Calculated properties

At the r²SCAN+rVV10 level, CaGePt (100) (Imm2, #44) (slab thickness = 6.5 Å) shows an E_vac − EF of 3.75 eV.

According to PBEsol, oxygen substituting for aluminum in TiSi2-type Al2Ru (1 out of 16) has a substitution energy of 1.75 eV.

According to PBEsol, neutral boron in an interstitial position in N3Ta2V (P-6m2, #187) (supercell of 24 atoms) has a maximum displacement of a host atom from its unrelaxed position of 0.072 Å.

At the rev-vdW-DF2 level, OSe2 (C2, #5) shows a unit-cell parameter c of 4.394 Å and a mass per unit volume of 5.064 g/cm³.

At the r²SCAN level, AgInO8S2 (C2/m, #12) shows a bulk elastic modulus of 44 GPa.

At the TASK level, CaMgP4Si2 (100) (I-4, #82) (slab thickness = 15.8 Å) shows a theoretical bandgap of 1.23 eV.

When SmVO3 (Pm-3m) is measured, the volume is 11.77 Å³/atom (diffraction). At the CHGNet 0.3.0 (machine-learned potential) level, SmVO3 (Pnma) shows a volume per atom of 12.1 A^3/atom.

According to PBEsol, Al5AsP2Sb2 (Imm2, #44) has a volume per atom of 24.2 A^3/atom.